Calculated properties

zircon-type holmium orthovanadate, neutral holmium-site vacancy (v_Ho), 36 atoms per supercell
functional: r2SCAN0
computed largest gap near E_F: 1.510 eV
computed HOMO-LUMO gap: 1.209 eV
total spin magnetic moment of the cell: 23 μ_B
maximum local spin moment: 4.468 μ_B
expt.: undoped HoVO4 (I41/amd): band gap = 3.79 eV (optical absorption)

rhombohedral ordered In0.4Al0.6N (R3m)
functional: PBEsol
computed largest gap near E_F: 0.961 eV
computed HOMO-LUMO gap: 0.961 eV

Pb3CdSSe3 (P1), Cu substituting for Cd, 1 in 4
functional: HSE06
computed largest gap near E_F: 1.179 eV
computed HOMO-LUMO gap: 0.000 eV

orthorhombic ZnP2O4H4 (Pmma), neutral phosphorus interstitial (P_i), 44 atoms per supercell
functional: HSE03
remark: doubtful
computed largest gap near E_F: 2.265 eV

Ga2Se2Te (I41md)
functional: HSE06
computed largest gap near E_F: 2.603 eV
computed HOMO-LUMO gap: 2.603 eV

AsS2 (P21), Mo substituting for S (site 8 of 8), 1 in 16
functional: HSE06
computed largest gap near E_F: 1.240 eV
computed HOMO-LUMO gap: 1.240 eV

monoclinic ordered Hg0.5Zn0.5S (Pm), neutral sulfur-site vacancy (V_S) (site 6 of 6), 24 atoms per supercell
functional: HSE03
computed largest gap near E_F: 1.514 eV
computed HOMO-LUMO gap: 1.514 eV

monoclinic Y4Al4O11 (Pm)
functional: HSE06
computed largest gap near E_F: 2.975 eV
computed HOMO-LUMO gap: 2.857 eV

ThCoSb (F-43m)
functional: PBEsol
computed largest gap near E_F: 0.588 eV
computed HOMO-LUMO gap: 0.588 eV

HgTe (P3221)
functional: rev-vdW-DF2
computed largest gap near E_F: 0.740 eV
computed HOMO-LUMO gap: 0.740 eV
expt.: HgTe (F-43m): band gap = 0.0 eV (300 K)

GeGa2O4 (Ama2)
functional: r2SCAN0
computed largest gap near E_F: 5.676 eV
computed HOMO-LUMO gap: 5.676 eV

rhombohedral BeHgZn2S4 (R3m), substitutional copper on the zinc site (Cu_Zn) (site 2 of 2), sublattice concentration 1/8
functional: DD-RSH-CAM
computed largest gap near E_F: 1.805 eV
computed HOMO-LUMO gap: 0.000 eV